Calculated properties

| crystal | symmetry | case | theory | remark | result | observed |
|---|---|---|---|---|---|---|
| Hf2TiO6 | Immm | - | SevenNet-l3i5 (machine-learned potential) | - | formation energy -3.21 eV per atom | - |
| Ga2AlP3 | #156 | - | HSE06@PBE | - | calculated band gap 2.25 eV | - |
| Bi3InS3Se3 | #160 | -1% biaxial strain in the (001) plane | r2SCAN+D4 | - | calculated band gap 0.83 eV | - |
| ordered Mg0.5Zn0.5O | #166 | - | PBEsol+U | - | energy relative to the C2/m structure 3.82 meV/atom | - |
| TlInS2-II | - | +6.75% shear strain between [0001] and [11-20] | MACE-MPA-0 (machine-learned potential) | without LO-TO splitting | highest zone-center phonon frequency 256 cm⁻¹ | - |
| In2NP | #156 | - | PBE | - | density 5.431 g/cm³; mean distance to the nearest neighbour 2.296 Å; lattice constant a 3.878 Å; lattice constant c 6.447 Å; mean distance from the P site to its 4 nearest neighbours 2.510 Å | - |
| Sc5InN6 | #12 | +1.6% biaxial strain in the (001) plane, other dimensions held | PBE | - | calculated smallest direct gap 0.951 eV | - |
| Li4Cr3NiO8 | #166 | - | PBEsol | not the ground state; doubtful | net magnetic moment 0.62 μB per atom | - |
| Sr2CdWO6 | #59 | - | r²SCAN | - | volume 14.0 Å³ per atom | - |
| Li3SbAs2Cl2 | #42 | at 3 GPa | PBE+D3(BJ) | - | calculated band gap 0.00 eV | - |
| MnSe2 | #205 | - | RPBE | - | net magnetic moment 0.35 μB per atom | MnSe2 (P-3m1): saturation moment per atom = 1.3 μB (monolayer, film, approximate, MBE-grown on GaSe-seeded GaAs) |
| Ti2W3CN4 | #156 | - | PET-MAD-S 1.6 (machine-learned potential) | - | formation energy -0.92 eV per atom | - |
| LiZnNbO4 | #91 | +1% biaxial strain in the (100) plane | PBEsol | - | volume 11.1 Å³ per atom | unstrained LiZnNbO4 (P4122): volume = 11.07 Å³/atom (293 K, diffraction) |
| InGa2P3 | #44 | - | PBE | - | bulk modulus 70 GPa | - |
| CSi3 | #156 | - | LDA | - | bulk modulus 115 GPa | - |
| Tl2CdSnTe4 | #121 | - | LDA | - | mean electron effective mass 0.17 electron masses | - |
| Au6CdZrSe6 | R3 | - | PBEsol | - | volume 24.2 Å³ per atom | - |
| PbSnAs2 | - | freestanding sheet | HSE06 | - | calculated band gap 1.25 eV | - |
| PdAu | #166 | - | PBE | - | density of states within about 0.2 eV of the Fermi level 0.654 states/eV per atom; mean Fermi velocity 5.039 10⁵ m/s | - |
| MgZn3O4 | P3m1 | - | HSE06 | - | calculated smallest direct gap 2.880 eV | MgZn3O4 (alloy, P63mc): band gap = 3.83 eV (film, optical absorption) |
| ZrZnSi | P-62m | - | MACE-MPA-0 (machine-learned potential) | - | shear modulus (Hill average) 58.20 GPa; Young's modulus (Hill average) 149.6 GPa; elastic constant C11 167.6 GPa; elastic constant C12 87.11 GPa; elastic constant C13 82.89 GPa; elastic constant C33 205.8 GPa | - |
| NaAgI2O6 | Pc | - | MACE-MPA-0 (machine-learned potential) | doubtful: it relaxed to a cell whose proportions differ from the given one's by over 8% | formation energy -0.79 eV per atom | - |
| RuCoSi4 | #166 | - | revTPSS | - | density of states within about 0.2 eV of the Fermi level 0.360 states/eV per atom | - |
| ordered W0.5Mo0.5O2 | #8 | at 1 GPa | HSE06@PBE | - | calculated band gap 1.59 eV | - |
| rock-salt SrO | #225 | - | PBE+D3 | - | hole mass (harmonic mean over directions) 0.830 m_e; shear modulus (Hill average) 58.99 GPa; Young's modulus (Hill average) 144.7 GPa; elastic constant C11 178.3 GPa; elastic constant C12 43.20 GPa | shear modulus = 59 GPa (cubic, 293 K, polycrystal average from single-crystal data), Young's modulus = 146.9 GPa (240 K, Hill average of single-crystal elastic constants), C11 = 175.47 GPa (rock salt, 298 K), C12 = 43.5 GPa (cubic, single crystal, 300 K) |
| ordered Hf0.5Zr0.5S1.5Se0.5 | #156 | -1% uniaxial strain along [0001] | GW (G0W0@PBE) | - | calculated band gap 1.11 eV | - |
| ordered HfS1.25Te0.75 | #6 | -1.5% uniaxial strain along [010] | PBE+D3(BJ) | - | lattice constant a 6.404 Å; lattice constant b 3.647 Å; lattice constant c 12.54 Å; density 7.129 g/cm³; mean distance to the nearest neighbour 2.608 Å; shortest distance from Hf to its first shell of neighbours 2.499 Å | - |
| LiNbO3-type ZnTiO3 | #161 | - | PBE | - | calculated smallest direct gap 2.927 eV | ZnTiO3 (R-3): band gap = 3.1 eV |
| CuMn2BiTe4 | Cm | - | PBE | - | shortest distance from Bi to its first shell of neighbours 2.986 Å; longest distance from Bi to its first shell of neighbours 3.123 Å | - |
| tetragonal LaC2 | - | at 4 GPa | PBE | - | volume 16.4 Å³ per atom | LaC2 (I4/mmm) at ambient pressure: volume = 16.95 Å³/atom (diffraction) |
| ordered W0.5Mo0.5SeTe | #187 | +1% biaxial strain in the (0001) plane | rev-vdW-DF2 | - | energy relative to the unstrained cell 2.488 meV/atom; mean in-plane stress, positive in tension 1.796 GPa | - |
| ordered ScGa0.5Al0.5O3 | #187 | -2.4% biaxial strain in the (0001) plane | r²SCAN | - | hole mass (harmonic mean over directions) 1.324 m_e; energy relative to the unstrained cell 15.08 meV/atom; mean in-plane stress, positive in tension -9.545 GPa | - |